{"compound": "SrBeSi", "space_group": "P-6m2", "method": "r²SCAN+rVV10", "density [g/cm³]": 3.22, "energy above competing phases [meV/atom]": 55, "cohesive energy [eV/atom]": 3.88, "states at Fermi level [per eV per atom]": 0.32}
{"compound": "orthorhombic indium sulfide (InS)", "space_group": "Pnma", "method": "r2SCAN", "net magnetic moment [μB per atom]": 0.0}
{"compound": "zinc blende BAs", "system": "gap: HSE06, wavelength: 589, thickness: 500", "method": "r²SCAN with independent particles and HSE06's gap, at 589 nm", "refractive index at 589 nm, if that lies below the direct gap": 3.06, "birefringence at 589 nm, if that lies below the direct gap": 0.000}
{"compound": "β-Y2Si2O7", "space_group": "C2/m", "method": "HSE06", "computed least direct gap [eV]": 6.60}
{"compound": "TiW2C3", "space_group": "R-3m", "method": "r2SCAN", "volume [Å³ per atom]": 10}
{"compound": "tetragonal CaHI", "space_group": "P4/nmm", "method": "r²SCAN+rVV10", "formation energy [eV per atom]": -1.3}
{"compound": "cubic intermetallic MgIr", "space_group": "Pm-3m", "method": "r2SCAN", "volume [Å³ per atom]": 15}
{"compound": "cubic lutetium zinc selenide (Lu2ZnSe4)", "space_group": "Fd-3m", "method": "r²SCAN+rVV10", "static dielectric constant": 14}
{"compound": "orthorhombic strontium tin sulfide (Sr4SnS5)", "space_group": "Imm2", "method": "r2SCAN", "mean electron effective mass [electron masses]": 0.33}
{"compound": "tetragonal technetium zinc silicide (Tc2ZnSi2)", "space_group": "I4/mmm", "method": "linear response in r²SCAN", "electron-phonon coupling λ in r2SCAN": 0.45}
{"compound": "cubic scandium ruthenium antimonide (ScRuSb)", "space_group": "F-43m", "method": "PBEsol", "logarithmic mean energy of the phonons that couple [meV]": 13.1, "London penetration depth without defects [nm]": 61, "coherence length without defects [nm]": 21, "spread of the superconducting gap over the Fermi surface [%]": 17, "product of λ and the phonons' mean square energy [meV²]": 253}
{"compound": "RbAuTe", "space_group": "Pmma", "method": "r2SCAN", "volume [Å³ per atom]": 39, "measured": "volume 36.20 Å³/atom (diffraction)"}
{"compound": "BaIn6", "space_group": "Cmmm", "method": "r2SCAN", "density [g/cm³]": 6.58, "energy above competing phases [meV/atom]": 64, "cohesive energy [eV/atom]": 2.65, "states at Fermi level [per eV per atom]": 0.45}
{"compound": "orthorhombic thallium rhenium oxide (TlReO4)", "space_group": "Cmc21", "method": "r2SCAN", "formation energy [eV per atom]": -1.6}
{"compound": "tetragonal Zr2SiSb3", "space_group": "P4/nmm", "method": "r²SCAN+rVV10, for the best-conducting or the mean polarisation", "energy of the lowest plasmon for the best-conducting or the mean polarisation [eV]": 17.19}
{"compound": "Ga(NH3)H3", "space_group": "Cmc21", "method": "r2SCAN", "field gradient Vzz at Ga [10²¹ V/m²]": 16.59, "asymmetry η of the gradient at Ga": 0.03, "quadrupole resonance frequency of ⁶⁹Ga [MHz]": 34.30, "quadrupole coupling of ⁶⁹Ga [MHz]": 68.58}
{"compound": "tetragonal La2PoO2", "space_group": "I4/mmm", "method": "r2SCAN", "density [g/cm³]": 7.44, "energy above competing phases [meV/atom]": -226, "cohesive energy [eV/atom]": 6.35}
{"compound": "orthorhombic calcium platinum germanide (CaPtGe)", "space_group": "Pnma", "method": "PBEsol", "volume [Å³ per atom]": 19, "measured": "volume 19.59 Å³/atom (diffraction)"}
{"compound": "orthorhombic cesium indium oxide (CsIn3O5)", "space_group": "Pmmm", "method": "r2SCAN", "volume [Å³ per atom]": 16}
{"compound": "tetragonal barium rhodium phosphide (BaRh2P2)", "space_group": "I4/mmm", "method": "r2SCAN", "density [g/cm³]": 6.78, "cohesive energy [eV/atom]": 5.04, "states at Fermi level [per eV per atom]": 0.648}
{"compound": "tetragonal lithium cobalt phosphide (LiCoP)", "space_group": "P4/nmm", "method": "PBE", "density [g/cm³]": 4.08, "energy above competing phases [meV/atom]": 0, "cohesive energy [eV/atom]": 4.05, "states at Fermi level [per eV per atom]": 0.69}
{"compound": "trigonal intermetallic Sr2Hg2PbBi", "space_group": "P3m1", "method": "r²SCAN with spin-orbit coupling", "mean spin splitting at the Fermi level in r2SCAN [meV]": 225}
{"compound": "TlCuHfS3", "space_group": "Cmcm", "method": "HSE06", "computed least direct gap [eV]": 1.77}
{"compound": "Ba3TiO4(O2)", "space_group": "P4/mmm", "method": "r2SCAN", "volume [Å³ per atom]": 16}
{"compound": "cubic chromium zinc carbide (Cr3Zn2C)", "space_group": "P4132", "method": "r2SCAN", "net magnetic moment [μB per atom]": 0.4}
{"compound": "orthorhombic thallium indium bromide (TlIn2Br3)", "space_group": "Cmcm", "method": "r2SCAN", "mean electron effective mass [electron masses]": 0.28}
{"compound": "monoclinic LiMoO3F", "space_group": "C2/m", "method": "HSE06, of the electrons alone, at long wavelengths", "birefringence": 0.278, "refractive index": 1.750}
{"compound": "triclinic Tl5(HPO3)(PO4)", "space_group": "P1", "method": "r²SCAN+rVV10", "volume [Å³ per atom]": 19}
{"compound": "ScAlO3", "space_group": "P63/mmc", "method": "r2SCAN", "highest zone-centre line's slope with pressure [cm⁻¹ per GPa]": 5.31, "highest zone-centre line's Grüneisen parameter": 1.41, "highest Raman-active line's slope with pressure [cm⁻¹ per GPa]": 4.27, "least Grüneisen parameter of a zone-centre line above 50 cm⁻¹": 0.62, "bulk modulus under hydrostatic pressure [GPa]": 213, "highest vibration at Γ, without the longitudinal shift [cm⁻¹]": 800}
{"compound": "triclinic sodium bismuth titanium oxide (NaBiTi2O6)", "space_group": "P1", "method": "r2SCAN", "net magnetic moment [μB per atom]": 0.0}
{"compound": "cotunnite-type CaH2", "space_group": "Pnma", "method": "r2SCAN", "net magnetic moment [μB per atom]": 0.0}
{"compound": "hexagonal intermetallic HfAuAl", "space_group": "P63mc", "method": "r2SCAN", "net magnetic moment [μB per atom]": 0.0}